{"formula": "MgZnSe2", "sg": "P-4m2", "xc": "DFT (LDA)", "volume [Å³/atom]": 23.5}
{"formula": "tetragonal GaZrSc2O", "sg": "P4/mmm", "xc": "DFT-PBEsol", "volume [Å³/atom]": 16.2}
{"formula": "trigonal AlAsSiSe", "sg": "P3m1", "xc": "optB88-vdW", "volume [Å³/atom]": 24.5}
{"formula": "trigonal BaSeWO6", "sg": "P3", "xc": "MS0", "volume [Å³/atom]": 16.1}
{"formula": "MgCd3S2Se2", "sg": "R-3m", "xc": "MACE-MPA-0 (machine-learned potential)", "volume [Å³/atom]": 21.5}
{"formula": "monoclinic AlYLi2Se2S2", "sg": "C2", "xc": "DFT-HSE06", "volume [Å³/atom]": 23.9}
{"formula": "tetragonal LaBaS2F", "sg": "P4/nmm", "xc": "PET-OMat-S (machine-learned potential)", "volume [Å³/atom]": 26.6}
{"formula": "3R-MoTe2", "sg": "R3m", "case": "at 6 GPa", "xc": "DFT (LDA)", "volume [Å³/atom]": 22.0, "measured": "MoTe2 (P63/mmc) at ambient pressure: volume 24.96 Å³/atom (diffraction)"}
{"formula": "trigonal Ti3ZrB2S2", "sg": "P3m1", "xc": "SevenNet-0 (machine-learned potential)", "volume [Å³/atom]": 14.0}
{"formula": "MoRh2Zn", "sg": "P4/mmm", "xc": "rMS-RPBEl", "volume [Å³/atom]": 14.0}
{"formula": "rhombohedral Al2In3Sb2As3", "sg": "R3m", "xc": "N12", "volume [Å³/atom]": 28.2}
{"formula": "K2GeH6", "sg": "P-3m1", "xc": "DFT-r2SCAN", "volume [Å³/atom]": 12.8}